When ordered Ga0.75Al0.25As0.75Sb0.25 (space group Cm) (+5.4% shear strain between [010] and [100]) is calculated with HSE06@PBE, the calculated band gap is 1.0 eV.

When Sn4As3 (space group R-3m) is calculated with optB88-vdW, the V/N is 28 Å^3/atom. In the lab, it shows a volume of 24.76 Å³/atom (diffraction).

When CdHgCa2S4 (space group P3m1) is calculated with DFT (r2SCAN), the ΔEf is -1.3 eV per atom.

When ordered Hf0.5Ti0.5Br2.5Cl1.5 (space group P1) (+3% biaxial strain in the (001) plane, other dimensions held) is calculated with PBE+D3(BJ) (remark: doubtful), the average electron effective mass is 4.09 mₑ.

When Pt3Zn3Sn2 (space group Pm) is calculated with SevenNet-0 (machine-learned potential), the lowest optical phonon frequency at Γ (imaginary shown as negative) is 44.43 1/cm.

We ran GLLB-SC on alpha-LiH2N (space group I-4) (at 4 GPa) and found that its calculated min. direct gap is 7.034 eV.

When Pb2MnNiO5 (space group Ima2) is calculated with PBE+U, the total magnetic moment per atom is 0.6 μB per atom.

When ordered Hf0.5Ti0.5SiO4 (space group I-4m2) (+2.4% biaxial strain in the (001) plane) is calculated with GW (G0W0 from PBEsol), the calculated min. direct gap is 4.378 eV.